Calculated properties

Within DFT (r2SCAN), an As-on-Se substitution (As(Se)) in a sheet of WSeTe (1/12 substitution) is found to have an a of 3.445 Å, a separation of the outermost nuclei along the surface normal of 3.460 Å, an avg. dopant–NN distance (3 neighbors) of 2.518 Å and a change in the in-plane area per atom of 0.610 %.
Fe3Co4Ni5 (Pm) was studied in DFT (PBEsol), where its a equals 4.922 Å, its cell length b equals 3.488 Å, its unit cell dimension c equals 7.776 Å and its ∠(a, c) of the conventional cell equals 108.4 deg.
TaNbO5 (Immm) was studied in DFT (PBE), where its a equals 3.861 Å, its cell length b equals 7.767 Å and its unit cell dimension c equals 13.16 Å.
A Sr-on-La substitution (Sr(La)) in 3R-LaCuO2 (1/8 substitution) was studied in DFT (PBEsol), where its a equals 3.819 Å, its unit cell dimension c equals 16.87 Å, its avg. dopant–NN distance (6 neighbors) equals 2.520 Å and its ΔV/V (per-atom volumes) equals 0.394 %.
ordered Al0.75In0.25 (I4/mmm) was studied in DFT (PBEsol), where its a equals 4.163 Å and its unit cell dimension c equals 8.581 Å.
Within DFT (PBEsol), Ti2CN (R-3m) is found to have an a of 3.004 Å and a unit cell dimension c of 14.74 Å.
A Zn-on-In substitution (Zn(In)) (site 2 of 2) in In2GaP3 (P3m1) (1/8 substitution) was studied in DFT (PBEsol), where its a equals 4.006 Å, its unit cell dimension c equals 9.916 Å, its avg. dopant–NN distance (4 neighbors) equals 2.354 Å and its ΔV/V (per-atom volumes) equals -2.479 %.
Ga substituting for Si in GeSi2O6 (C2) (1 in 8) was studied in DFT (PBE), where its a equals 8.867 Å, its cell length b equals 5.051 Å, its unit cell dimension c equals 5.592 Å, its avg. dopant–NN distance (4 neighbors) equals 1.836 Å and its ΔV/V (per-atom volumes) equals 2.085 %.
Within DFT (PBEsol), ferroelectric NaNO2 is found to have an a of 3.547 Å, a cell length b of 5.418 Å, a unit cell dimension c of 5.520 Å, a calculated density of 2.160 g cm⁻³, an average nearest-neighbor distance ⟨d_NN⟩ of 1.566 Å and an average bond length from N to its 2 closest atoms of 1.267 Å. Experiment gives it a = 3.502, b = 5.379, c = 5.521 Å (30 K, diffraction, on the paper's own axes) and a density of 2.168 g/cm³ (β, 298 K).
PtAs2 (C2/m) was studied in DFT (PBEsol), where its a equals 10.91 Å, its cell length b equals 3.613 Å, its unit cell dimension c equals 5.702 Å, its calculated density equals 10.52 g cm⁻³, its average nearest-neighbor distance ⟨d_NN⟩ equals 2.526 Å and its ∠(a, c) of the conventional cell equals 104.3 deg. When PtAs2 (sperrylite, Pa-3) is measured, the density is 10.58 g/cm³ (298 K).
Within PBE+D3(BJ), ZrSSe (R3m) is found to have an a of 3.589 Å, a unit cell dimension c of 18.37 Å, a calculated density of 4.916 g cm⁻³, an average nearest-neighbor distance ⟨d_NN⟩ of 2.610 Å and a mean interlayer distance of 6.122 Å.
A sheet of SnBiSbTe4 was studied in DFT (PBEsol), where its a equals 4.320 Å, its cell length b equals 7.502 Å, its average nearest-neighbor distance ⟨d_NN⟩ equals 3.028 Å, its separation of the outermost nuclei along the surface normal equals 11.11 Å and its average bond length from Bi to its 6 closest atoms equals 3.133 Å.
Within DFT (PBEsol), a S-on-C substitution (S(C)) (next to 5 Ta and 1 Ti) in Ta3TiC4 (C2/m) (S doping level: 25%) is found to have an a of 10.79 Å, a cell length b of 3.195 Å, a unit cell dimension c of 5.637 Å, an avg. dopant–NN distance (6 neighbors) of 2.487 Å and a ΔV/V (per-atom volumes) of 11.08 %.
An In-on-Cd substitution (In(Cd)) in CdCr2Se4 (I41/amd) (1/4 substitution) was studied in DFT (r2SCAN), where its a equals 7.677 Å, its unit cell dimension c equals 10.83 Å, its avg. dopant–NN distance (4 neighbors) equals 2.617 Å and its ΔV/V (per-atom volumes) equals 1.061 %.
Within DFT (PBEsol), SiC (Ama2) is found to have an a of 2.876 Å, a cell length b of 9.089 Å, a unit cell dimension c of 6.800 Å, a calculated density of 2.996 g cm⁻³, an average nearest-neighbor distance ⟨d_NN⟩ of 1.708 Å and a min. internuclear distance of 1.535 Å. Experiment gives SiC (4-layer polytype, P63mc) a density of 3.21 g/cm³ (ceramic, sintered, mixed 4H/6H, powder with 0.6 wt% O).
NbWSe4 (C2/m) was studied in PBE+D3(BJ), where its a equals 25.82 Å, its cell length b equals 3.349 Å, its unit cell dimension c equals 5.798 Å, its calculated density equals 8.056 g cm⁻³, its average nearest-neighbor distance ⟨d_NN⟩ equals 2.545 Å and its ∠(a, c) of the conventional cell equals 102.9 deg.
Within DFT (PBEsol), a (100) surface slab of ordered In0.5Ga0.5As (t_film ≈ 12 Å, surface ∥ parent {11-20}_hex) is found to have an a of 6.803 Å, a cell length b of 7.207 Å, an average nearest-neighbor distance ⟨d_NN⟩ of 2.485 Å and a separation of the outermost nuclei along the surface normal of 11.11 Å.
Within DFT (PBEsol), Ba3ZrRu2O9 (P63/mmc) is found to have an a of 5.759 Å and a unit cell dimension c of 14.24 Å. Experiment gives Ba3ZrRu2O9 (P63/mmc) a = 5.783, c = 14.251 Å (diffraction).
In substituting for Si (next to 5 Ge, 1 Mo and 4 W) in MoW3Ge4Si4 (I4mm) (5% In) was studied in DFT (PBEsol), where its a equals 4.611 Å, its unit cell dimension c equals 16.09 Å, its avg. dopant–NN distance (10 neighbors) equals 2.741 Å and its ΔV/V (per-atom volumes) equals 1.005 %.
Within DFT (PBE), ordered Hg0.5Cd0.5Te (P-4m2) is found to have an a of 4.684 Å, a unit cell dimension c of 6.620 Å, a calculated density of 6.496 g cm⁻³, an average nearest-neighbor distance ⟨d_NN⟩ of 2.863 Å and an average bond length from Cd to its 4 closest atoms of 2.859 Å.
Within PBE+D3(BJ), ZnTiO2Cl2 (Pmm2) is found to have an a of 3.341 Å, a cell length b of 3.717 Å, a unit cell dimension c of 8.062 Å, a calculated density of 3.585 g cm⁻³, an average nearest-neighbor distance ⟨d_NN⟩ of 2.094 Å and a mean interlayer distance of 8.062 Å.
InAl5 (P2/m) was studied in DFT (PBE), where its a equals 5.164 Å, its cell length b equals 2.966 Å, its unit cell dimension c equals 7.202 Å, its calculated density equals 3.763 g cm⁻³, its average nearest-neighbor distance ⟨d_NN⟩ equals 2.850 Å and its average bond length from In to its 12 closest atoms equals 3.012 Å.
TiNbGe2Si2 (C2) was studied in DFT (PBE), where its a equals 4.929 Å, its cell length b equals 8.533 Å, its unit cell dimension c equals 5.027 Å, its calculated density equals 6.162 g cm⁻³, its average nearest-neighbor distance ⟨d_NN⟩ equals 2.600 Å and its ∠(a, c) of the conventional cell equals 119.3 deg.
Within DFT (r2SCAN), a B-on-C substitution (B(C)) (next to 6 Nb) in TiNb3Al2C2 (P3m1) (1/8 substitution) is found to have an a of 3.093 Å, a unit cell dimension c of 13.93 Å, an avg. dopant–NN distance (6 neighbors) of 2.206 Å and a ΔV/V (per-atom volumes) of 0.561 %.